Calculated properties

formula; space group; system; functional; remark; top zone-centre optical mode [1/cm]; measured
O8 Pb1 Sb2 Sn1; C2/m, #12; -; MACE-MPA-0 (machine-learned potential); without LO-TO splitting; 743; -
Hf4B2GeZn; P-6m2; -; PET-MAD-S 1.6 (machine-learned potential); without LO-TO splitting; 542; -
Zr2PtRu3Si4; P-4m2; -; PET-OMat-S (machine-learned potential); without LO-TO splitting; 477; -
Sb2 V3 W3; R32, #155; -; SevenNet-l3i5 (machine-learned potential); without LO-TO splitting; 257; -
Os1 Rb3 S4; I4/mmm, #139; -; MACE-MPA-0 (machine-learned potential); "doubtful: it relaxed to a cell whose proportions differ from the given one's by over 8%; without LO-TO splitting"; 382; -
Al3 Ru1 Ti1; P3m1, #156; -; SevenNet-l3i5 (machine-learned potential); without LO-TO splitting; 392; -
Cd1 Mg4 S2 Se3; I-4m2, #119; -; DFT-r2SCAN; without LO-TO splitting; 380; -
Co1 Fe3 Mn2; Cmmm, #65; -; MEAM (force field); without LO-TO splitting; 252; -
antiperovskite La3InN; Pm-3m; +4.5% biaxial strain in the (001) plane, other dimensions held; AM05; without LO-TO splitting; 299; -
Hg5 Mg1 S2 Te4; P3m1, #156; -; PET-OMat-S (machine-learned potential); without LO-TO splitting; 260; -
CaCdC2O6; R-3; on the lattice of CaMgC2O6; DFT-PBEsol; without LO-TO splitting; 1471; -
Ni3 Pd1 Pt4; I4/mmm, #139; -; MACE-MPA-0 (machine-learned potential); without LO-TO splitting; 224; -
Pb6SSeTe4; Cm; -; GFN1-xTB (tight binding); without LO-TO splitting; 238; -
1T-MnTe2; -; -; vdW-DF-cx; without LO-TO splitting; 232; MnTe2 (Pa-3): highest zone-centre phonon = 183 cm⁻¹ (single crystal, polarised Raman scattering)
Ag1 H5 Mg2; Cmcm, #63; -; PBE0-1/3; without LO-TO splitting; 1740; -
S1 Se1 Si2 Y4; R3m, #160; -; SevenNet-0 (machine-learned potential); without LO-TO splitting; 318; -
Co4 Ni3 Pd2 Pt1; P4mm, #99; -; DFT-PBEsol; without LO-TO splitting; 263; -
Cs2 F6 Sn1; Fm-3m, #225; cell parameters taken from Cs2GeF6; DFT-PBEsol; without LO-TO splitting; 541; -
B3 In2 N1 Sb4; R3m, #160; -; MACE-MPA-0 (machine-learned potential); without LO-TO splitting; 966; -
Ge2 O4 Sn1; C2/m, #12; -; MACE-MPA-0 (machine-learned potential); without LO-TO splitting; 659; -
In3Al2BP6; P3m1; -; MACE-MPA-0 (machine-learned potential); without LO-TO splitting; 587; -
Ca2 O8 Ti1 Y3; Cm, #8; -; MACE-MPA-0 (machine-learned potential); without LO-TO splitting; 561; -
HgMgTe2; P3m1; -; DFT-PBEsol; without LO-TO splitting; 243; -
Bi1 Cl6 N1 S2; Immm, #71; -; PET-OMAD-S+D3(BJ) (machine-learned potential); without LO-TO splitting; 1497; -
B1 Co1 Mg1 Ni2; P4/mmm, #123; -; DFT-PBEsol; without LO-TO splitting; 675; -
C2H7N3Se2; P-1, #2; -; rVV10; without LO-TO splitting; 3149; -
CoNiMn2; P-6m2; -; DFT-HSE06; "doubtful: the run may have ended in a false, metastable or unconverged electronic or spin state; without LO-TO splitting"; 307; -
Ni8 Ru1; I4/mmm, #139; -; MACE-MPA-0 (machine-learned potential); without LO-TO splitting; 244; -
Ag4 Ru1 Sc5; P4/mmm, #123; -; DFT-PBEsol; without LO-TO splitting; 293; -
Bi1 K2 Se6 Ta1; R3, #146; -; PET-OMat-S (machine-learned potential); without LO-TO splitting; 243; -
Ag1 Ca1 La1 Se3; P2_1/m, #11; -; PET-MAD-S 1.6 (machine-learned potential); without LO-TO splitting; 185; -
C10H10Cl4N2Pt; C2/m, #12; at 1 GPa; rVV10; without LO-TO splitting; 3160; -